Calculated properties

## W2MoSe4Te2 [P3m1]
HSE06+D3(BJ) results
calculated band gap: 1.19 eV

## Ta2MoWSi2C6 [Cm], +2.4% biaxial strain in (001), no Poisson relaxation
vdW-DF-cx results
calculated band gap: 0.00 eV

## BaBe2MgB2O6F2 [P-3]
HSE06 results
calculated band gap: 8.16 eV

## ordered AlP0.2As0.8 [Imm2], cell parameters taken from Ga5PAs4
optB88-vdW results
calculated band gap: 1.73 eV

## Mg2Sc2Co [I4/mmm]
LDA results
calculated band gap: 0.00 eV

## Hg3BiI3 [Pm], -1.5% uniaxial strain along [010]
WC results
calculated band gap: 0.00 eV

## ZnGeN2 [R3m]
PBEsol+D3(BJ) results
calculated band gap: 0.00 eV
lab value: ZnGeN2 (Pna21): band gap = 3.4 eV (vapor-liquid-solid grown, photoluminescence)

## V3Cr3Ge2 [R32]
r²SCAN+rVV10 results
calculated band gap: 0.00 eV

## CuSnBi [R-3m], 1.5 GPa
r2SCAN results
calculated band gap: 0.00 eV

## C10H6As4O4 [Fmmm], +2.4% biaxial strain in the (001) plane, other dimensions held
r²SCAN+D3(BJ) results
calculated band gap: 0.00 eV

## C9H11ClN2O [P-1]
HISS results
calculated band gap: 4.12 eV

## Ti2AlC MAX phase [P63/mmc]
HSE06 results
calculated band gap: 0.00 eV
lab value: band gap = 0 eV (MAX phase, a metal, no gap)

## coesite (SiO2)
GW (G0W0@r²SCAN) results
calculated band gap: 8.99 eV
lab value: SiO2 (amorphous, fused silica): band gap = 9.0 eV (298 K)

## cubic Laves phase YCo2, under biaxial strain of -1.6% in the (111) plane
mBEEF results
calculated band gap: 0.00 eV
lab value: unstrained YCo2 (Fd-3m): band gap = 0 eV (a metal, no gap)

## AgSeO3 [P2_1/m]
HSE06 results
calculated band gap: 1.90 eV

## ordered SnSe0.25S0.75 [Pm], under biaxial strain of -3.6% in the (010) plane
HSE06 results
calculated band gap: 0.82 eV
lab value: SnSe0.25S0.75 (alloy, orthorhombic, Pnma): smallest direct gap = 1.2 eV (film, UV-Vis transmission)

## Cd2Ge3O8 [C2/m], uniaxial [100] strain of +2.4%
RS-DDH results
calculated band gap: 4.04 eV

## CdS [P6_3mc], initial structure: P63mc
r²SCAN0 results
calculated band gap: 3.16 eV
lab value: CdS (cubic, F-43m): band gap = 2.5 eV (direct)

## Ag3AsS4 [Pmn2_1], 2 GPa
PBEsol results
calculated band gap: 0.51 eV

## BeCu2SnSe4 [C2]
LDA results
remark: doubtful: the gap is so narrow that the bands may be crossed or inverted
calculated band gap: 0.05 eV

## WMnFeGa [F-43m]
WC results
calculated band gap: 0.00 eV

## C10H8N2S2 [P2_1/c], 1.5 GPa
LC-ωPBE results
calculated band gap: 8.30 eV

## Sc5InN6 [P4/mmm]
PBEsol0 results
calculated band gap: 1.79 eV

## B1 RbF
HSEsol results
calculated band gap: 7.60 eV
lab value: band gap = 10.3 eV (NaCl structure)

## Ga6Al2Se5S3 [P3m1], 4 GPa
GW (G0W0@r²SCAN) results
calculated band gap: 1.61 eV

## Mg3Sn3Se2Te4 [C2/m], +3% uniaxial strain along [001]
r2SCAN results
calculated band gap: 0.24 eV

## Sc4BiSe3 [Pmmm], uniaxial [010] strain of -1.2%
HSE06 results
calculated band gap: 0.00 eV

## GdPd2Ga3 [P6/mmm], cell parameters taken from GdPd2Al3
HSE06 results
calculated band gap: 0.00 eV

## Co2Ni2IrAl5 [P2/m]
r2SCAN results
calculated band gap: 0.00 eV

## Ca2Ga2O5 [Ima2], under biaxial strain of -1% in the (001) plane
HSE06 results
calculated band gap: 4.15 eV

## Ba3SiO [Pm-3m]
M11-L results
calculated band gap: 0.00 eV
lab value: Ba3SiO (orthorhombic inverse perovskite, Pnma): band gap = 0.62 eV (ceramic, 300 K, diffuse reflectance)

## ScInTa2O8 [P2]
LDA results
calculated band gap: 3.49 eV